[DFT (PBE)] SrBaTi2O6 [P4/mmm]: calculated band gap = 1.88 eV [measured: Ba0.5Sr0.5TiO3 (alloy, Pm-3m): optical gap = 3.96 eV (film)]
[RPBE+D3] trigonal barium silicide (11-20), 8.1 Å thick film (remark: doubtful: it includes the strain energy of another functional's geometry): surface formation energy = 0.50 J/m^2
[DFT (PBE)] moly disulfide, v(S)^0 center in a sheet, +1.5% in-plane biaxial strain, 36-atom supercell: electron affinity χ = 4.74 eV
[HSE06@PBE] InGa3Al2N6 (indium gallium aluminum nitride) [Cm], Al(Ga)^0 center (site 1 of 3), 36-atom host supercell: calculated largest eigenvalue gap in the neighborhood of the Fermi level = 3.131 eV, calculated energy gap between occupied and unoccupied states = 3.131 eV
[PBE0@PBE] rutile-type silicon(IV) oxide (100), 4.2 Å thick film: calculated smallest direct gap = 7.269 eV [measured: bulk SiO2 (P42/mnm): optical gap = 8.75 eV (single crystal, 290 K, optical absorption threshold)]
[DFT (PBE)] indium monoarsenide [Imm2], Si(In) center, biaxial ε∥ = +2.25% on (110), doping level 1/16: lattice parameter a = 4.289 angstrom, unit-cell parameter b = 4.463 angstrom, lattice parameter c = 6.312 angstrom, average distance from the dopant site to its 4 nearest neighbors = 2.469 angstrom, ΔV/V (per-atom volumes) = -0.612 %
[SCAN] BaCa2PbO [P4/mmm] (remark: doubtful: it includes the strain energy of another functional's geometry): formation enthalpy = -1.61 eV per atom
[r2SCAN meta-GGA] MoCo2B4 (molybdenum cobalt boride) [Immm], (001)-oriented surface, 18.5 Å thick film: mean nearest-neighbour (NN) spacing = 1.926 angstrom, vertical distance between the film's topmost and bottommost nuclei = 16.78 angstrom, smallest interatomic separation = 1.784 angstrom
[r2SCAN meta-GGA] B2 rhodium aluminide [Pm-3m]: density of states N(E) averaged over approximately EF ± 0.2 eV = 0.242 states/eV per atom, average Fermi velocity = 6.148 10⁵ m/s
[PET-OMat-S (machine-learned potential)] SnGeSiN4 [P21/m]: lowest ω_opt(Γ) (< 0 if imaginary) = 91.08 1/cm
[DFT (PBEsol)] ordered Sn0.5Si0.5C (11-20) [P3m1], 5.0 Å thick film (remark: doubtful: it includes the strain energy of another functional's geometry): surface formation energy = 1.98 J/m^2
[DFT (PBEsol)] Ga6P3SbAs2 [Pm]: effective mass of electrons = 0.06 m0